Simulation summary

According to DFT (PBEsol), Fe3Co3Zn2C2 (iron cobalt zinc carbide) (space group P4mm, No. 99) (biaxially strained by -2% in the (001) plane) has a net moment of 0.5 μB/atom.
According to DFT (r2SCAN), NbCoCu (space group Imma) (-1.2% uniaxial strain along [001]) has a net moment of 0.7 μB/atom.
At the DFT (r2SCAN) level, MnAs (space group P63/mmc) shows a net moment of 1.6 μB/atom. Experimentally, it has a saturation moment per atom of 1.7 μB (NiAs type, 0 K).
At the DFT (PBE) level, CrVMoN3 (space group P3m1) (at 4.5 GPa) (remark: doubtful) shows a net moment of 0.2 μB/atom.
At the DFT-LDA level, iron monosilicide (space group P63/mmc, No. 194) (atoms initially in the NiAs-type arrangement) shows a net moment of 0.4 μB/atom. When FeSi (phase not stated) is measured, the saturation moment per atom is 0.1 μB (5 K, disordered alloy, per Fe atom, magnetisation measurements).
At the DFT-LDA level, Co2Br3I (space group P-6m2) shows a net moment of 0.5 μB/atom.
According to PBE+D3(BJ), WVSSe3 (space group P3m1, No. 156) (cell parameters taken from TaWSSe3) has a net moment of 0.2 μB/atom.
According to DFT (PBE), MnFe2Si (manganese iron silicide) (space group R-3m, No. 166) (biaxially strained by -2% in the (11-20) plane) (remark: doubtful) has a net moment of 0.0 μB/atom. Measurements on unstrained MnFe2Si (L2_1, Fm-3m) find a saturation moment per atom of 0.583 μB.
At the SCAN level, W3ReS8 (tungsten rhenium sulfide) (space group P-6m2, No. 187) (at 0.5 GPa) shows a net moment of 0.1 μB/atom.
At the DFT (PBEsol) level, MnCdSeTe (space group R3m, No. 160) (+1% strain applied along the [0001] axis) (remark: not the ground state) shows a net moment of 1.2 μB/atom.
At the DFT (PBE) level, L12 GaFe3 (space group Pm-3m, No. 221) shows a net moment of 1.7 μB/atom.
At the DFT (PBEsol) level, GaFeO3 (space group R-3) (-3% uniaxial strain along [1-100]) shows a net moment of 0.0 μB/atom. Experiment gives unstrained GaFeO3 (orthorhombic Pc2_1n, Pna21) a saturation moment per atom of 0.09 μB (ceramic, 5 K, vibrating sample magnetometry).
According to LAK, Ba2FeTaO6 (space group P4/mmm) (remark: not the ground state) has a net moment of 0.5 μB/atom.
At the PBEsol+U level, La2ScFeO6 (lanthanum scandium iron oxide) (space group R-3, No. 148) shows a net moment of 0.5 μB/atom.
At the DFT-LDA level, intermetallic MnFe2Pt3 (space group P2/m, No. 10) shows a net moment of 1.7 μB/atom.
According to DFT (PBEsol), intermetallic PdRuCo8 (space group P2/m, No. 10) (ε_biax = -3% in the (010) plane, all other strains zero) has a net moment of 1.2 μB/atom.
At the DFT (PBEsol) level, intermetallic Mn3Co3Sn2 (space group P4mm, No. 99) (+0.75% strain applied along the [100] axis) (remark: not the ground state) shows a net moment of 1.3 μB/atom.
At the DFT (r2SCAN) level, Cr2La2GeO9 (space group C2/m, No. 12) shows a net moment of 0.3 μB/atom.
According to DFT (PBEsol), a sheet of FeI2 (-2% uniaxial strain along a shortest lattice vector) has a net moment of 1.3 μB/atom.
According to DFT (PBEsol), Pb2TiRuO6 (lead titanium ruthenium oxide) (space group I4/m, No. 87) (+0.8% strain applied along the [001] axis) has a net moment of 0.2 μB/atom.
According to vdW-DF-cx, CrVO3 (space group R3c) has a net moment of 0.0 μB/atom.
At the PBE+D3(BJ) level, VSnSe4 (vanadium tin selenide) (space group P-3m1, No. 164) (-1% strain applied along the [11-20] axis) shows a net moment of 0.2 μB/atom.
According to AM05, HfNbCrN3 (hafnium niobium chromium nitride) (space group P3m1, No. 156) has a net moment of 0.4 μB/atom.
According to revPBE, Sr2RuSnO6 (space group I4/m) has a net moment of 0.2 μB/atom.
At the AM05 level, Ta3FeS6 (tantalum iron sulfide) (space group P6322, No. 182) (-1.5% strain applied along the [0001] axis) shows a net moment of 0.0 μB/atom.
At the DFT (PBEsol) level, Fe2NO5 (space group I41/amd, No. 141) shows a net moment of 0.0 μB/atom.
At the optB88-vdW level, VPtTe4 (vanadium platinum telluride) (space group P2/m, No. 10) (strained +2.25% in shear between [100] and [010]) shows a net moment of 0.3 μB/atom.
According to r2SCAN+rVV10, Na2Cu2WO6 (sodium copper tungsten oxide) (space group C2/m, No. 12) has a net moment of 0.0 μB/atom.
According to RPBE, layered MnLi2O3 (+0.75% strain applied along the [100] axis) (remark: not the ground state) has a net moment of 0.5 μB/atom.
At the WC level, intermetallic FePtPd2 (space group Fm-3m, No. 225) shows a net moment of 1.0 μB/atom.
According to rev-vdW-DF2, VSnPtSe6 (vanadium tin platinum selenide) (space group P3m1, No. 156) (+0.5% strain applied along the [11-20] axis) has a net moment of 0.1 μB/atom.
According to DFT (PBEsol), CuAlCr4S8 (copper aluminum chromium sulfide) (space group F-43m, No. 216) (at 6 GPa) has a net moment of 0.9 μB/atom.